At the PBE level, PbCu2PAs (space group P4mm, #99) shows a DOS within ~0.2 eV of E_F of 0.367 states/eV per atom.
At the PBEsol+D3 level, AlGa2As3 (space group P3m1, #156) shows an average electron effective mass of 0.05 m0.
At the PBEsol level, Zn2VGe2 (space group Imm2) (remark: doubtful: the run may have ended in a false, metastable or unconverged electronic or spin state) shows a DOS within ~0.2 eV of E_F of 0.786 states/eV per atom, a spin polarization near the Fermi level of 30.10 % and a maximum atom-resolved spin moment of 0.950 Bohr magnetons.
At the PBEsol level, Bi3Sb2Te5 (space group R-3m, #166) shows a volume of 31.1 A^3/atom.
According to PBEsol, AlLaO3 (space group Imma, #74) (remark: doubtful: it includes the strain energy of another functional's geometry) has an E_f of -3.41 eV/atom. Experiment gives La2Al2O6 (R-3c) a formation enthalpy of -3588 kJ/mol, or -3.7185 eV/atom (298 K).
According to r2SCAN, a sheet of CrPCl has a net magnetization of 0.67 μ_B/atom.
According to r2SCAN, HgZnS2 (space group P63mc) (+2.25% uniaxial strain along [1-100], other dimensions held) has an average nearest-neighbour interatomic distance of 2.402 Å, a smallest first-neighbour distance of sulfur of 2.324 Å and a longest S bond length in the first coordination shell of 2.556 Å.
According to r2SCAN, Sn2HfS5Se (space group P3m1, #156) has an average electron effective mass of 0.51 m0.
According to LDA, Bi2AlGa (space group P3m1, #156) (remark: doubtful: it includes the strain energy of another functional's geometry) has an E_f of 0.06 eV/atom.
According to LDA, SnIn3Au2Pd2 (space group Amm2, #38) (uniaxial strain ∥ [001]: +2.4%) has a volume of 19.0 A^3/atom.
At the r2SCAN level, Pd3PtGe2Si2 (space group Pm, #6) (at a pressure of 6 GPa) shows an a-axis lattice constant of 5.611 Å, a unit-cell parameter b of 3.518 Å, a lattice constant c of 6.091 Å, a mass density of 9.885 g/cm^3, an average nearest-neighbour interatomic distance of 2.435 Å and a smallest first-neighbour distance of platinum of 2.396 Å.
According to CHGNet 0.3.0+D3(BJ) (machine-learned potential), MnCd2S3 (space group Imm2, #44) (uniaxial strain ∥ [010]: +2.25%) has a volume of 23.6 A^3/atom.
At the rev-vdW-DF2 level, demicheleite-(I) (BiSI) (space group Pnma, #62) (uniaxial strain ∥ [100]: -3%) shows a volume of 30.3 A^3/atom. In the lab, unstrained BiSI (Pnma) shows a volume of 29.62 Å³/atom (diffraction).
At the PBEsol level, B2 FeRh (space group Pm-3m) (remark: without LO-TO splitting) shows a highest optical phonon frequency at Γ of 198 1/cm.
According to GFN1-xTB (tight binding), SnGeSi (space group Pmm2, #25) (uniaxial strain ∥ [001]: +1.5%) has an elastic strain energy of 0.983 meV/atom and a uniaxial tensile stress (negative in compression) of 0.696 GPa.
At the vdW-DF level, Al2BiLa3O9 (space group P4/mmm, #123) shows a computed energy gap of 0.00 eV.